Computed values

AlCu3 (space group I4/mmm) / PBEsol / formation energy from the elements -0.20 eV atom⁻¹ [experiment: AlCu3 (phase not stated): formation enthalpy -16.8 kcal/mol (298 K)]
T′-La2CuO4 (space group I4/mmm), -0.75% biaxial strain in the (100) plane / HISS / density of states N(E) averaged over approximately EF ± 0.2 eV 0.082 states/eV per atom / E_strained − E_unstrained 1.128 meV atom⁻¹ / average in-plane stress (tensile positive) -1.708 GPa
Ca2K2I5Br (space group Amm2) / HSE06 / formation energy from the elements -1.87 eV atom⁻¹
Li2SiO3 (lithium metasilicate) (space group Cmc2_1) / PBEsol / cell volume per atom 9.8 Å^3/atom [experiment: volume 9.84 Å³/atom (diffraction)]